- lanthanum yttrium scandium oxide (La$_2$YScO$_6$) [P2$_1$/c]: HSE06 theoretical direct band gap 6.204 eV
- lanthanum copper oxide (LaCuO$_3$) [Ama2]: HSE06 theoretical direct band gap 2.595 eV
- Zn$_4$MgS$_3$Se$_2$ [Imm2]: HSEsol+SOC theoretical direct band gap 2.738 eV
- C$_4$H$_{20}$Cl$_6$Ir$_2$O$_6$ [P$\bar{1}$], +3% axial strain along [100] at fixed cross-section: r²SCAN+rVV10+SOC theoretical direct band gap 2.378 eV
- ZrS3 [P21/m]: HSE06+D3 theoretical direct band gap 2.038 eV, orientationally averaged effective hole mass (harmonic average) 0.709 m_e; vs expt.: smallest direct gap = 2.57 eV (ZrSe3 type, single crystal, E perpendicular to b, optical absorption), hole mass = 0.87 m_e (along b, nano-ARPES)
- C$_{16}$H$_{11}$IO [P1], under 2 GPa pressure: r²SCAN+D3(BJ) theoretical direct band gap 2.009 eV
- C$_5$H$_4$N$_2$O$_2$ [P2$_1$/m], under 2 GPa pressure: LDA theoretical direct band gap 2.535 eV
- scandium bismuth sulfide (ScBiS$_3$) [P$\bar{1}$]: r²SCAN+rVV10 theoretical direct band gap 1.857 eV
- LiBrI6 [R-3m]: WC theoretical direct band gap 0.859 eV
- TiNBr [R-3m]: GW (G0W0 from HSE06) theoretical direct band gap 2.473 eV
- inverse perovskite Sr$_3$GeO [Pnma]: HSE06 theoretical direct band gap 0.858 eV, median energy of optical excitations 2.853 eV
- Ga$_2$Si$_4$O$_{11}$ [P$\bar{1}$]: HSE06+D3 theoretical direct band gap 5.623 eV
- YBi$_2$S$_4$Cl [C2/m]: SCAN theoretical direct band gap 2.219 eV
- InAl4AsPSb3 [Cm]: MGGAC theoretical direct band gap 1.606 eV
- SnSe$_2$ (tin(IV) selenide) [R$\bar{3}$m], keeping the PtSe$_2$ lattice: r²SCAN+rVV10 (remark: doubtful: the gap is so narrow that the bands may be crossed or inverted) theoretical direct band gap 0.982 eV; vs expt.: unstrained SnSe2 (CdI2 type, P-3m1): smallest direct gap = 1.97 eV (single crystal, 77 K, allowed direct transitions, optical absorption edge)
- AuKH$_2$S$_2$ [Pm], keeping the RbAuH$_2$S$_2$ lattice: r2SCAN theoretical direct band gap 1.543 eV
- In$_2$CdSiO$_6$ [R3]: optB88-vdW theoretical direct band gap 1.353 eV
- intermetallic Cs$_2$AuBi [Cmcm]: TASK theoretical direct band gap 1.934 eV
- In3Al2As2Sb3 [R3m], -3% biaxial strain in the (0001) plane: r²SCANh theoretical direct band gap 0.251 eV
- Zn$_5$STe$_4$ [Imm2]: TASK theoretical direct band gap 2.367 eV
- GaAl$_3$BP$_5$ [Cm]: HSE06 theoretical direct band gap 1.810 eV
- Pb$_4$ZnSSe$_4$ [I4/m]: HSE06 theoretical direct band gap 1.459 eV
- Al$_3$In$_3$As$_5$Sb [P3m1]: HSE06 theoretical direct band gap 0.195 eV
- lanthanum gallium nitride (LaGaN$_2$) [P3$_1$21]: HSE06 theoretical direct band gap 4.009 eV
- Ba$_2$H$_3$Br [P$\bar{3}$m1]: r2SCAN theoretical direct band gap 3.065 eV
- C$_4$H$_8$N$_2$O$_3$ [P2$_1$]: HSE06+D3 theoretical direct band gap 6.178 eV, orientationally averaged effective hole mass (harmonic average) 2.075 m_e
- Li$_5$PTe [P4/mmm]: HSE06 theoretical direct band gap 2.393 eV
- cesium sodium gold antimonide (CsNa$_2$Au$_3$Sb$_2$) [R$\bar{3}$m]: OFR2 theoretical direct band gap 0.635 eV
- C$_3$BrN [P2$_1$/m], under 2 GPa pressure: HSE06+D3 theoretical direct band gap 4.587 eV, orientationally averaged effective hole mass (harmonic average) 1.247 m_e
- Zn$_6$Mg$_2$Cs$_2$As$_3$P$_3$ [Fmm2], Fmm2 chemical order, 47% hetero-pairs: WC theoretical direct band gap 0.410 eV
- 1T-platinum(IV) sulfide [P$\bar{3}$m1]: M06-SX theoretical direct band gap 1.857 eV
- CaCsSbCl$_6$ [P312], (0001)-plane biaxial strain: +1%, cell clamped out of plane: HSE06 theoretical direct band gap 4.467 eV, median energy of optical excitations 9.086 eV, ΔE vs. the undeformed cell 0.621 meV per atom, average in-plane normal stress (+ tensile, − compressive) 0.378 GPa